First-principles data

With PBEsol, we obtain for YCaC4 (Cmmm, orthorhombic) ([001] axis strained uniaxially by +1%) a V/N of 14.2 Å^3/atom.
With PET-MAD-S 1.6 (machine-learned potential), we obtain for V2ReCuAs2 (Imma) a V/N of 14.4 Å^3/atom.
Calculations on Au2YCaGe2 (P-3m1, trigonal) with r2SCAN yield a V/N of 21.8 Å^3/atom.
With CAM-B3LYP, we obtain for Cd4MgS5 (I-4m2) a V/N of 25.0 Å^3/atom.
Calculations on HfAg2Cs2Se2S2 (C2, monoclinic) with rev-vdW-DF2 yield a V/N of 30.4 Å^3/atom.
Calculations on PdPtHf4 (P4/mmm, tetragonal) ([001] axis strained uniaxially by -1.2%) with HSE06 yield a V/N of 19.4 Å^3/atom.
With r2SCAN+D4, we obtain for BiNaS2 (R-3m, rhombohedral) a V/N of 30.1 Å^3/atom.
With PET-OMAD-S (machine-learned potential), we obtain for AlIn2N3 (Imm2) a V/N of 13.6 Å^3/atom.
With PBEsol, we obtain for Ca2HfZrSbP3 (Pm) (at 2 GPa) a V/N of 21.4 Å^3/atom.
Calculations on AlGa4LuP6 (P3m1, trigonal) with r2SCAN+SOC yield a V/N of 21.6 Å^3/atom.
With HSE06, we obtain for ZnInAs2 (P2/m, monoclinic) a V/N of 21.7 Å^3/atom.
With HSE06, we obtain for Ga2Al2Sb3P (Cmm2, orthorhombic) a V/N of 26.7 Å^3/atom.
With r2SCAN, we obtain for L10 PtV a V/N of 14.0 Å^3/atom. When it is measured, the volume is 14.08 Å³/atom (diffraction).
Calculations on YZrCu2 (Fm-3m) with TM yield a V/N of 18.6 Å^3/atom.
Calculations on Sc6Co4NiPd (I4/mmm) with PET-OMat-S (machine-learned potential) yield a V/N of 15.9 Å^3/atom.
With PBEsol, we obtain for ZnAgCuSiSTe3 (P1, triclinic) ((001)-plane biaxial strain: -1.6%) a V/N of 24.7 Å^3/atom.